Simulation summary

revPBE predicts that NiPt2Co (Pmmm, orthorhombic) has a magnetic moment of 0.85 μB/atom.
When AlP (F-43m) is measured, the band gap is 2.52 eV (0 K, indirect). PBEsol0 gives zinc-blende AlP (F-43m, cubic) a calculated bandgap energy of 2.91 eV.
PBE+D3 predicts that GaIn2P2As (Imm2, orthorhombic) (+1.5% biaxial strain in the (001) plane) has a volume of 25.5 A^3/atom.
Measurements on unstrained Si3N4 (P31c) find a volume of 10.49 Å³/atom (diffraction). DFT (PBE) predicts that α-Si3N4 (P31c, trigonal) (-1.5% biaxial strain in the (0001) plane) has a volume of 10.4 A^3/atom.
DFT (PBE) predicts that NbCrO4 (Cmmm, orthorhombic) (spins alternating (110) planes) has a volume of 11.0 A^3/atom.
TPSS gives Co3PtGe2Si2 (Pm, monoclinic) (+1% uniaxial strain along [001]) an electronic DOS in a window of about ±0.2 eV centered on the Fermi energy of 0.366 states/eV per atom.
DFT (PBEsol) gives a two-dimensional structure of VZrS4 a work function Φ of 5.77 eV.
DFT (PBE) gives GaSc5N6 (C2/m, monoclinic) (on the lattice of Sc5InN6) a harmonic mean of the directional hole effective masses of 0.440 mₑ.